Calculated properties

crystal, space group, case, method, result, experiment
CsCdInTe3 (cesium cadmium indium telluride), C2/c, on the r2SCAN+rVV10 structure, HLE17, calculated least direct gap 1.75 eV, band gap = 1.78 eV (direct)
CuBa2TeO6, C2/m, -, DFT (LDA), volume 13.5 Å³/atom, CuBa2TeO6 (I4/m): volume = 13.50 Å³/atom (diffraction)